[r2SCAN meta-GGA] BiGe4Te5 in Immm: cell volume per atom = 28.1 Å^3/atom
[r2SCAN meta-GGA] Zr2CS MAX phase in P63/mmc: cell volume per atom = 15.5 Å^3/atom; vs measured: volume 15.12 Å³/atom (diffraction)
[optB86b-vdW] RhPd in No. 166: cell volume per atom = 14.3 Å^3/atom
[r2SCAN meta-GGA] Heusler ScPd₂Sn: cell volume per atom = 17.5 Å^3/atom; vs measured: volume 17.19 Å³/atom (diffraction)
[r2SCAN meta-GGA] La3AlO in Pm-3m: cell volume per atom = 25.6 Å^3/atom
[vdW-DF-cx] HfAs₂ in No. 62: cell volume per atom = 18.4 Å^3/atom
[r2SCAN meta-GGA] PdVO4 in I41md: cell volume per atom = 10.2 Å^3/atom
[r2SCAN+rVV10] Bi7Ti4NbO21 in C2: cell volume per atom = 12.8 Å^3/atom